{"formula": "AlIn₂N₆Y₃", "sg": "#157", "xc": "PET-OMat-S (machine-learned potential)", "atomic volume [Å3/atom]": 16.1}
{"formula": "SSe₂Sn₃", "sg": "#69", "xc": "DFT (PBEsol)", "atomic volume [Å3/atom]": 25.5}
{"formula": "Ba₂O₈Si₂Ti", "sg": "#100", "case": "+3% isotropic strain within the (001) plane", "xc": "r2SCAN meta-GGA", "atomic volume [Å3/atom]": 15.1, "experiment": "unstrained Ba2O8Si2Ti (P4bm): volume 16.17 Å³/atom (diffraction)"}
{"formula": "C₂MoV", "sg": "#123", "xc": "r2SCAN meta-GGA", "atomic volume [Å3/atom]": 9.7}
{"formula": "ClCsIRb", "sg": "#99", "xc": "MACE-MPA-0 (machine-learned potential)", "atomic volume [Å3/atom]": 49.5}
{"formula": "AlGaN₂", "sg": "#156", "case": "uniaxially strained by -1% along [112̄0]", "xc": "DFT (PBEsol)", "atomic volume [Å3/atom]": 10.9}
{"formula": "chalcopyrite silver gallium selenide", "xc": "DFT (PBEsol)", "atomic volume [Å3/atom]": 24.5, "experiment": "volume 24.42 Å³/atom (diffraction)"}
{"formula": "AgAl₃", "sg": "#12", "case": "+0.8% isotropic strain within the (001) plane", "xc": "DFT (PBEsol)", "atomic volume [Å3/atom]": 16.4}
{"formula": "CuZn4O5", "sg": "Imm2", "xc": "DFT (PBE)", "remark": "doubtful: the run may have ended in a false, metastable or unconverged electronic or spin state", "atomic volume [Å3/atom]": 12.2}
{"formula": "Co6ZrSiGe5", "sg": "P6mm", "case": "-1.5% biaxial strain in the (0001) plane", "xc": "LAK", "atomic volume [Å3/atom]": 12.9}
{"formula": "GeMgO₆SiZn", "sg": "#146", "xc": "MACE-MPA-0 (machine-learned potential)", "atomic volume [Å3/atom]": 9.7}
{"formula": "zirconium titanate", "sg": "#31", "case": "-2% isotropic strain within the (001) plane", "xc": "PET-MAD-S 1.6 (machine-learned potential)", "atomic volume [Å3/atom]": 18.5}